- ordered Cd₀.₈Zn₀.₂S (No. 44): PET-MAD-S 1.6 (machine-learned potential) polycrystalline shear modulus in the Voigt-Reuss-Hill approximation 18.20 GPa, Young's modulus E in the Hill approximation 49.76 GPa
- RhHfGe (No. 189), biaxially strained by +3% in the (101̄0) plane: PET-OMat-S (machine-learned potential) volume 17 Å3/atom
- rhombohedral double perovskite TaBiBa₂O₆, [0001] axis strained uniaxially by +1%: optB88-vdW total energy per atom referenced to zero strain 0.684 meV atom⁻¹, σ_uniaxial (tensile > 0) 1.318 GPa
- Sn₂GeC (No. 115), biaxially strained by +1% in the (001) plane: PET-OMat-S (machine-learned potential) volume 23 Å3/atom
- V2NbN3 (P-6): r²SCAN volume 10 Å3/atom
- B2 AlCo: GGA-PBE D_calc 6.152 g cm⁻³, mean distance to the closest neighbouring atom 2.470 Å, length of lattice vector a 2.852 Å, average of the 8 shortest interatomic distances from the Co site 2.470 Å [expt.: density 6.04 g/cm³ (given as specific gravity), a = 2.86 Å]
- Rh₃La₄ (No. 220), (110) plane strained biaxially by +1.5%, remaining dimensions unchanged: GGA-PBE calculated VBM–CBM gap 0.0 eV
- Ga₂InP₃ (No. 36), [100] axis strained uniaxially by +2%: GFN1-xTB (tight binding) total energy per atom referenced to zero strain 2.778 meV atom⁻¹, σ_uniaxial (tensile > 0) 1.889 GPa
- spinel Ga₂ZnO₄ (No. 227): SCAN calculated VBM–CBM gap 2.8 eV
- WVS3Se (P3m1), +3% uniaxial strain along [11-20], other dimensions held: DFT-LDA net magnetic moment μ 0.1 μB per atom
- ordered Cd₀.₅Zn₀.₅O (No. 123): GGA-PBE D_calc 7.260 g cm⁻³, mean distance to the closest neighbouring atom 2.285 Å, length of lattice vector a 3.240 Å, lattice constant c 4.570 Å, average of the 6 shortest interatomic distances from the Zn site 2.289 Å
- ordered Si₀.₅Sn₀.₅ (No. 156): GFN1-xTB (tight binding) (remark: without LO-TO splitting) top zone-centre optical mode 487 cm⁻¹
- VTa₂MoO₈ (No. 8), biaxially strained by +0.5% in the (001) plane: GGA-PBE DOS near EF (about ±0.4 eV) 0.306 states/eV per atom, spin polarisation near the Fermi level -5.44 %, largest local spin magnetic moment μ_spin 1.522 μB, total energy per atom referenced to zero strain 0.584 meV atom⁻¹, average of the two in-plane principal stresses (tension taken as positive) 1.102 GPa
- NiRuSi₄ (No. 166): SevenNet-l3i5 (machine-learned potential) lowest optical phonon frequency at Γ (imaginary shown as negative) 65.52 cm⁻¹
- ZrNiSi2 (Pmn21): r²SCAN (remark: doubtful: it includes the strain energy of another functional's geometry) formation energy from the elements -0.6 eV atom⁻¹
- ordered Ga₀.₂Al₀.₈Sb (No. 8), biaxially strained by +2.4% in the (100) plane: DFT-LDA calculated direct band gap 0.420 eV [expt.: Ga0.2Al0.8Sb (alloy, F-43m): band gap 1.49 eV (300 K, cast ingot, p-type 8.6e17 to 2.8e18 cm-3, optical)]
- TaScO₄ (No. 2), uniaxial ε_[100] = +1.5%, ε⊥ = 0: GGA-PBEsol calculated VBM–CBM gap 3.4 eV
- AlGa3N4 (P3m1), -2.25% uniaxial strain along [11-20]: GGA-PBE conduction-band effective mass 0.21 mₑ
- gamma′-Fe₃NiN: WC net magnetic moment μ 1.6 μB per atom [expt.: saturation moment per atom 1.43 μB (powder)]
- HfMgCaGe₂ (No. 65), (001) plane strained biaxially by +2%, remaining dimensions unchanged: GGA-PBEsol calculated VBM–CBM gap 0.0 eV
- wurtzite AlN, (0001) plane strained biaxially by +1.5%, remaining dimensions unchanged: GGA-PBEsol lowest optical phonon frequency at Γ (imaginary shown as negative) 238.1 cm⁻¹, relative permittivity εr (electronic contribution, averaged over directions) 4.641 [expt.: unstrained AlN (P63mc): electronic permittivity 4.6]
- L12 Rh₃Ta (No. 221): MACE-MPA-0 (machine-learned potential) formation energy from the elements -0.6 eV atom⁻¹
- ordered Sn₀.₅GeSi₁.₅N₄ (No. 6), [001] axis strained uniaxially by +2%: GGA-PBE length of lattice vector a 7.916 Å, cell length b 3.062 Å, lattice constant c 8.231 Å, D_calc 4.429 g cm⁻³, mean distance to the closest neighbouring atom 1.793 Å, minimum first-shell coordination distance d_min of Ge 1.832 Å
- Cu6GaPb (Pmm2), -2% uniaxial strain along [100]: optB88-vdW DOS near EF (about ±0.2 eV) 0.291 states/eV per atom, total energy per atom referenced to zero strain 1.708 meV atom⁻¹, σ_uniaxial (tensile > 0) -2.092 GPa
- Pb₂CuZr (No. 129), biaxially strained by +2.4% in the (001) plane: MACE-MPA-0 (machine-learned potential) total energy per atom referenced to zero strain 7.810 meV atom⁻¹, average of the two in-plane principal stresses (tension taken as positive) 2.278 GPa
- MgGa2GeN4 (Pmm2), -1% biaxial strain in the (001) plane: PET-MAD-S 1.6 (machine-learned potential) volume 12 Å3/atom
- AgCo (No. 194), ferromagnetic: GGA-PBE length of lattice vector a 2.719 Å, lattice constant c 9.131 Å, D_calc 9.474 g cm⁻³, mean distance to the closest neighbouring atom 2.719 Å
- NASICON-type Ti₄CaP₆O₂₄, [0001] axis strained uniaxially by +0.75%: PET-OMAD-S (machine-learned potential) total energy per atom referenced to zero strain 0.247 meV atom⁻¹, σ_uniaxial (tensile > 0) 0.776 GPa
- TaScLi₂S₄ (No. 10), [010] axis strained uniaxially by +1.5%: GGA-PBE DOS near EF (about ±0.2 eV) 0.356 states/eV per atom, total energy per atom referenced to zero strain 1.488 meV atom⁻¹, σ_uniaxial (tensile > 0) 1.891 GPa
- AlScO₃ (No. 167): AM05 (remark: doubtful: the differences between the cells may be largely numerical noise or rounding) conduction-band effective mass 2.07 mₑ
- ordered W₀.₅Mo₀.₅N (No. 25): optB86b-vdW DOS near EF (about ±0.2 eV) 0.530 states/eV per atom
- GeBi₄Te₇ (No. 164), at 4 GPa: rev-vdW-DF2 volumetric strain -8.171 %